Computed values

| Formula | Symmetry | Case | measured | Functional | Computed band-gap energy [eV] |
|---|---|---|---|---|---|
| melilite-type dicalcium magnesium disilicate | - | - | optical gap = 7.0 eV (roughly, between 10 K and room temperature, from the excitation spectra of Eu²⁺) | HSE06 hybrid DFT | 6.3 |
| orthorhombic BiSbSe₃ | Pnma, no. 62 | - | - | HSE06 hybrid DFT | 1.3 |
| GaPSe2S2 | P222 | - | - | HSE06 hybrid DFT | 2.6 |
| ScSbSe₃ | R3m, no. 160 | - | - | HSE06 hybrid DFT | 1.3 |
| CdLi₂SiSe₄ | I4̄, no. 82 | - | - | HSE06 hybrid DFT | 3.5 |
| TcGaSi | P4/nmm | - | - | HSE06 hybrid DFT | 1.1 |
| B2 CoTi | Pm3̄m, no. 221 | - | band gap = 0 eV (a metal, no gap) | r2SCAN meta-GGA | 0.0 |
| sodium lanthanum antimonide (NaLaSb) | P6₃/mmc, no. 194 | - | - | r2SCAN meta-GGA | 0.0 |
| silver cadmium tin sulfide (Ag₂CdSnS₄) | Pm, no. 6 | - | - | HSE06 with spin-orbit coupling | 0.4 |
| Sr3CaHf4O12 | Pm | - | - | HSE06 hybrid DFT | 5.9 |
| scandium zirconium nitride (Sc₂ZrN) | Immm, no. 71 | - | - | r2SCAN+rVV10 | 0.0 |
| Ca23MnHf4O32 | Cmmm | - | - | r2SCAN0 | 5.9 |
| CsAgSe4 | P212121 | - | band gap = 1.63 eV (optical diffuse reflectance) | HSE06 hybrid DFT | 2.1 |
| Ag2CdGeS4 | Pmn21 | - | Ag2CdGeS4 (Pna21): band gap = 2.32 eV (UV/vis/NIR diffuse reflectance) | HSE06 hybrid DFT | 1.8 |
| Zn16SnSi7O40 | Cm | - | - | HSE06 hybrid DFT | 4.0 |
| AlMgAsTe | R3m, no. 160 | - | - | HSE06 hybrid DFT | 1.8 |
| SrCu2Se2 | Pnma | - | - | HSE06 hybrid DFT | 1.5 |
| tavorite-type LiCrPO₄F | - | - | - | r2SCAN+U | 2.6 |
| aluminium arsenide | - | - | band gap = 2.17 eV (300 K, indirect) | HSE06 hybrid DFT | 2.1 |
| silver zinc fluoride (Ag₂Zn₃F₈) | C2/m, no. 12 | - | - | DD-RSH-CAM with spin-orbit coupling | 6.9 |
| Sb₂Si₃O₉ | P6₃/m, no. 176 | - | - | DD-RSH-CAM with spin-orbit coupling | 7.0 |
| Al₁₅Cu₁₆SbSe₁₆S₁₆ | P1, no. 1 | no spin | - | r2SCANh | 1.9 |
| zinc gallium sulfide (Zn₂₆GaS₂₇) | F4̄3m, no. 216 | - | - | DFT (PBEsol) | 0.0 |
| potassium barium bismuth oxide (KBaBiO₄) | P4/nmm, no. 129 | - | - | HSE06 hybrid DFT | 2.4 |